How well do first-principles methods describe K2N2SO5 (Pnma)?

Volume: calculated: r²SCAN 14.06 Å³/atom | expt.: 14.21 Å³/atom (293 K, diffraction)